First-principles data

According to EAM (force field), TiMo [Cmmm, orthorhombic] (+2% uniaxial strain along [001]) (remark: doubtful: it relaxed to a cell whose proportions differ from the given one's by over 8%) has a volume of 16.7 Å³ per atom.

According to r²SCAN, LaYSc2O6 [Cm] (+0.75% uniaxial strain along [100]) has a theoretical band gap of 3.77 eV.

According to AM05, alpha-moly disilicide [I4/mmm, tetragonal] (-2% biaxial strain in the (110) plane) has a density of states within about 0.2 eV of the Fermi level of 0.081 states/eV per atom.

According to PET-OMat-S (machine-learned potential), ordered PbS<sub>0.5</sub>Se<sub>0.5</sub> [P4/mmm, tetragonal] has a volume of 28.6 Å³ per atom.

At the r²SCAN level, YSc<sub>2</sub>N<sub>3</sub> [I4/mmm, tetragonal] (+1.6% biaxial strain in the (001) plane) shows a lowest optical phonon at the zone centre (negative if imaginary) of 118.4 cm⁻¹.

According to GGA-PBEsol, lanthanum yttriate [P3m1, trigonal] (+1.5% uniaxial strain along [0001], other dimensions held) has an energy relative to the unstrained cell of 1.356 meV/atom and a uniaxial stress, positive in tension of 2.211 GPa.

At the MACE-MPA-0 (machine-learned potential) level, FeIr3Ni2Si3 [P3m1] shows a lowest optical phonon at the zone centre (negative if imaginary) of 37.44 cm⁻¹.

At the SevenNet-0 (machine-learned potential) level, EuZn<sub>2</sub>Sb<sub>2</sub> [P-3m1, trigonal] (at 6 GPa) (remark: doubtful: it relaxed to a cell whose proportions differ from the given one's by over 8%) shows a volume of 24.0 Å³ per atom.

According to revPBE, hafnium monosilicide [Cmmm, orthorhombic] (on the lattice of TiSi) has a density of states within about 0.2 eV of the Fermi level of 0.317 states/eV per atom and a mean Fermi velocity of 6.973 10⁵ m/s.

According to HSE, ZnHfSi2O7 [C2] has a theoretical smallest direct gap of 6.064 eV.

According to GGA-PBE, Cd<sub>3</sub>S<sub>2</sub>Se [P3m1, trigonal] has a lattice constant a of 4.249 Å, a lattice constant c of 20.79 Å, a density of 4.909 g/cm³, a mean distance to the nearest neighbour of 2.587 Å, a shortest distance from Cd to its first shell of neighbours of 2.563 Å and a longest distance from Cd to its first shell of neighbours of 2.682 Å.

At the rSCAN level, Zn<sub>2</sub>HgSeTe<sub>2</sub> [P3m1, trigonal] shows a theoretical smallest direct gap of 0.206 eV.

According to r²SCAN, Cd<sub>2</sub>ZnSeTe<sub>2</sub> [Imm2, orthorhombic] has a hole mass (harmonic mean over directions) of 0.230 m_e.

At the r²SCAN level, TaVN<sub>2</sub> [P-6, hexagonal] shows a lattice constant a of 5.068 Å, a lattice constant c of 5.564 Å, a density of 10.46 g/cm³, a mean distance to the nearest neighbour of 2.038 Å, a shortest distance from Ta to its first shell of neighbours of 2.015 Å and a longest distance from Ta to its first shell of neighbours of 2.118 Å.

According to GGA-PBE, Ag<sub>6</sub>SiMoO<sub>8</sub> [R3, rhombohedral] (remark: doubtful) has a mean electronic relative permittivity of 5.049 and a long-wavelength refractive index (mean over directions) of 2.247.

According to GGA-PBE, BaAl<sub>2</sub>HfO<sub>6</sub> [R32, rhombohedral] has a theoretical band gap of 3.12 eV.

At the GGA-PBEsol level, CsCNS [Pnma] (+2.4% shear strain between [010] and [001]) shows a mean distance to the nearest neighbour of 1.785 Å, a shortest distance from C to its first shell of neighbours of 1.192 Å and a longest distance from C to its first shell of neighbours of 1.192 Å.

At the DFT-LDA level, MgSiO3 [Pbcn] shows a volume of 10.5 Å³ per atom. Experimentally, it has a volume of 11.19 Å³/atom (diffraction).

According to PW91, aluminum orthovanadate [I-4m2, tetragonal] (-0.5% biaxial strain in the (100) plane) has a hole mass (harmonic mean over directions) of 1.898 m_e, an energy relative to the unstrained cell of 0.536 meV/atom and a mean in-plane stress, positive in tension of -1.673 GPa.

At the GGA-PBE level, B2 TiPt [Pm-3m, cubic] shows a volume of 16.0 Å³ per atom. In experiments on it, the volume is 16.26 Å³/atom (diffraction).

According to HSE06@PBE, AlB<sub>3</sub>N<sub>4</sub> [Pmm2, orthorhombic] (at 1.5 GPa) has a theoretical smallest direct gap of 4.210 eV.

According to r²SCAN, TiTaSi<sub>2</sub> [Immm, orthorhombic] has a density of states within about 0.2 eV of the Fermi level of 0.428 states/eV per atom and a mean Fermi velocity of 5.932 10⁵ m/s.

According to GGA-PBE, Cu<sub>2</sub>NiSn [F-43m, cubic] (at 15 GPa) has a density of states within about 0.2 eV of the Fermi level of 0.352 states/eV per atom and a mean Fermi velocity of 9.013 10⁵ m/s.

At the RPBE+SOC level, MoReS<sub>6</sub> [P4/m, tetragonal] (at 8 GPa) shows a density of states within about 0.2 eV of the Fermi level of 0.334 states/eV per atom.